DFT results

At the MS1 level, BaAuO2 [C2/m] (remark: doubtful: it includes the strain energy of another functional's geometry) shows an energy of formation of -1.58 eV/atom.

At the r2SCAN+SOC level, a (100)-oriented monoclinic Sc₅SbSe₅ surface [#12] (film thickness 5.8 Å) (remark: doubtful: it includes the strain energy of another functional's geometry) shows a surface energy of 1.40 J/m2.

According to r2SCAN, the (110) surface of KAg3Te2 [C2/m] (8.6 Å film) has a calculated smallest direct gap of 1.218 eV.

According to HSE06+D3(BJ), a neutral vacant Te site (Va_Te) (site 1 of 4) in triclinic Ga₈Te₄Se₃S [#1] (calculated in a cell of 32 atoms) has a calculated widest gap near the Fermi level of 0.589 eV and a calculated gap between filled and empty levels of 0.589 eV.

As measured, GaTe (P63/mmc) has a smallest direct gap of 1.45 eV (film, optical transmission). At the HISS level, a freestanding sheet of rhombohedral GaTe [#166] (1 ML) shows a calculated smallest direct gap of 2.804 eV.

When FeB (Cmcm) is measured, a = 2.951, b = 7.564, c = 2.953 Å (powder, X-ray diffraction, on the paper's own axes). At the r2SCAN level, orthorhombic FeB [#63] shows a lattice constant a of 2.905 Å, a lattice constant b of 7.591 Å and a lattice constant c of 2.922 Å.

At the r2SCAN level, Sb substituting for Ge (12-fold site) in V10Ge7 [P-31m] (1 in 14) shows a lattice constant a of 7.402 Å, a lattice constant c of 5.036 Å, a mean distance from the doped site to its 12 nearest neighbours of 2.781 Å and a change in volume per atom of 1.547 %.

At the HISS level, a (112̄0)-oriented rhombohedral ordered InAs₀.₄Sb₀.₆ surface [#166] (film thickness 8.2 Å) (remark: doubtful: it includes the strain energy of another functional's geometry) shows a surface energy of 0.36 J/m2.

At the PBEsol level, monoclinic Ag₂TeS₂Se [#9] shows a calculated widest gap near the Fermi level of 0.801 eV and a calculated gap between filled and empty levels of 0.801 eV.

According to HSE06, tetragonal Al₂WO₆ [#136] has a calculated widest gap near the Fermi level of 3.027 eV and a calculated gap between filled and empty levels of 3.027 eV.

According to r2SCAN, a (001)-oriented film of Sr₂Sn (roughly 10 Å in thickness, outermost Sr sites occupied by Eu) has a net moment of 1.17 μB/atom.

According to HSE06, monoclinic Cd₃ZnSSe₃ [#6] has a calculated widest gap near the Fermi level of 1.606 eV and a calculated gap between filled and empty levels of 1.606 eV.

According to r2SCAN, a (101̄0)-oriented hexagonal TiAl₂ surface [#194] (film thickness 13.2 Å) has a density of states within about 0.2 eV of the Fermi level of 0.539 states/eV per atom.

According to PBEsol, a neutral vacant Sn site (Va_Sn) (site 2 of 2) in a sheet of HfNbSn₂S₈ (relative to the pure elements, supercell of 36 atoms) has a defect formation energy of 3.81 eV.

According to PBEsol, tetragonal Ta₂WSi₂ [#127] has a volume of 15.0 Å³/atom.

According to HSE06, triclinic Mg₂Cd₂Zn₃S₇ [#1] has a lattice constant a of 3.964 Å, a lattice constant b of 5.612 Å and a lattice constant c of 14.37 Å.

According to HSE06, tetragonal FeNiAu₂ [#99] has a density of states within about 0.4 eV of the Fermi level of 0.329 states/eV per atom, a spin polarisation near the Fermi level of -30.58 % and a largest spin moment on one atom of 3.467 μB.

At the r2SCAN level, a Cd-for-In substitution (Cd_In) in orthorhombic Mg₅Zn₂In [#69] (on 1 of 4 sublattice sites) shows a lattice constant c of 13.02 Å, a mean distance from the doped site to its 10 nearest neighbours of 3.016 Å and a change in volume per atom of -0.430 %.

At the PBEsol level, double perovskite Ca₂AlNbO₆ shows a shear modulus (Hill average) of 105.9 GPa, a Young's modulus (Hill average) of 266.2 GPa, a Poisson's ratio (Hill average) of 0.257, a longitudinal speed of sound in a polycrystal of 8.504 km/s and a transverse speed of sound in a polycrystal of 4.863 km/s.

According to mBEEF, orthorhombic Cd₄Zn₄Se₇Te [#25] has a calculated widest gap near the Fermi level of 1.286 eV and a calculated gap between filled and empty levels of 1.286 eV.

At the r2SCAN level, the (010) surface of Mg2CdSe3 [Cc] (6.3 Å film) shows a surface energy of 0.49 J/m2.

At the HSE06 level, a neutral I vacancy (next to 4 Na and 2 Rb) in RbNa4I5 [C2/m] (30-atom cell, from the pure elements) (remark: doubtful: it includes the strain energy of another functional's geometry) shows a defect formation energy of 3.71 eV.

According to HSE06, a neutral C-on-N antisite (site 1 of 3) in Ta2V2CN3 [P3m1] (32-atom cell) has a density of states within about 0.4 eV of the Fermi level of 0.397 states/eV per atom.

According to rev-vdW-DF2, SnMoPtSe6 [Cm] has an energy of formation of -0.31 eV/atom.

According to HSE06, tetragonal TaPd₉In₂ [#139] (remark: doubtful: it includes the strain energy of another functional's geometry) has an energy of formation of -0.66 eV/atom.

At the sX-LDA level, Bi substituting for Te (next to 4 Cd) in Cd2Zn2SeTe3 [P-4m2] (1 in 12) shows a calculated gap between filled and empty levels of 0.000 eV and a largest spin moment on one atom of 0.347 μB.

According to LDA, rhombohedral Zr₂Al₂Si₂C₅ [#166] has a density of states within about 0.4 eV of the Fermi level of 0.131 states/eV per atom.

At the PBEsol level, a (100)-oriented tetragonal BaMgAg₂In surface [#119] (film thickness 6.8 Å) shows a work function of 3.27 eV.

At the HSE06 level, a (001)-oriented orthorhombic ZnVO₃ surface [#62] (film thickness 7.5 Å) shows a net moment of 0.20 μB/atom.

At the BEEF-vdW level, the (100) surface of SrZnGa [Imm2] (9.2 Å film) shows a work function of 3.52 eV.

At the PBEsol level, monoclinic ZrTiTe₃ [#11] shows a volume of 25.3 Å³/atom.

According to PBEsol, the (11-20) surface of Y2LuScO6 [P-6m2] (5.4 Å film) has an ionization energy of 4.37 eV.